{"compound": "monoclinic Ti₆RhPt₅", "space_group": "C2/m, no. 12", "method": "DFT (r2SCAN)", "total magnetic moment per atom [Bohr magnetons per atom]": 0.0}
{"compound": "orthorhombic Y₁₂Co₅Bi", "space_group": "Immm, no. 71", "method": "DFT (r2SCAN)", "total magnetic moment per atom [Bohr magnetons per atom]": 0.0}
{"compound": "tetragonal Sr₂YCr₃O₈", "space_group": "P4/mmm, no. 123", "method": "r²SCAN+U", "total magnetic moment per atom [Bohr magnetons per atom]": 0.2}
{"compound": "Mn7Al12", "space_group": "P-1", "method": "DFT (r2SCAN)", "total magnetic moment per atom [Bohr magnetons per atom]": 0.0}
{"compound": "hexagonal ZrPdGa", "space_group": "P6̄m2, no. 187", "method": "DFT (r2SCAN)", "total magnetic moment per atom [Bohr magnetons per atom]": 0.0}
{"compound": "rhombohedral Ce₂Ir₃Be", "space_group": "R3̄m, no. 166", "method": "DFT (r2SCAN)", "total magnetic moment per atom [Bohr magnetons per atom]": 0.1}
{"compound": "YbPdF6", "space_group": "R-3", "method": "DFT (r2SCAN)", "total magnetic moment per atom [Bohr magnetons per atom]": 0.0}
{"compound": "Fe6GaAl5", "space_group": "Cmmm", "method": "DFT (r2SCAN)", "total magnetic moment per atom [Bohr magnetons per atom]": 0.0}
{"compound": "tetragonal VNi₄Pd₃", "space_group": "I4/mmm, no. 139", "method": "DFT (r2SCAN)", "total magnetic moment per atom [Bohr magnetons per atom]": 0.0}
{"compound": "cubic Cu₂MnTe₂", "space_group": "F4̄3m, no. 216", "method": "DFT (r2SCAN)", "total magnetic moment per atom [Bohr magnetons per atom]": 0.0}
{"compound": "orthorhombic CsTcF₅", "space_group": "Imma, no. 74", "method": "DFT (r2SCAN)", "total magnetic moment per atom [Bohr magnetons per atom]": 0.0}
{"compound": "tetragonal CaFeNiAs₂", "space_group": "I4̄m2, no. 119", "measured": "CaFeNiAs2 (alloy, I4/mmm): saturation moment per atom = 0.04 μB (1.8 K, SQUID magnetization isotherm)", "method": "DFT (r2SCAN)", "total magnetic moment per atom [Bohr magnetons per atom]": 0.0}
{"compound": "rhombohedral SrMnF₆", "space_group": "R3̄, no. 148", "method": "r²SCAN+U", "total magnetic moment per atom [Bohr magnetons per atom]": 0.4}
{"compound": "monoclinic La₈GaSn₂", "space_group": "C2/m, no. 12", "method": "DFT (r2SCAN)", "total magnetic moment per atom [Bohr magnetons per atom]": 0.1}
{"compound": "tetragonal Ti₂TaPd₉", "space_group": "P4/mmm, no. 123", "method": "DFT (r2SCAN)", "total magnetic moment per atom [Bohr magnetons per atom]": 0.0}
{"compound": "monoclinic CuCo₂Se₄", "space_group": "C2/m, no. 12", "method": "DFT (r2SCAN)", "total magnetic moment per atom [Bohr magnetons per atom]": 0.0}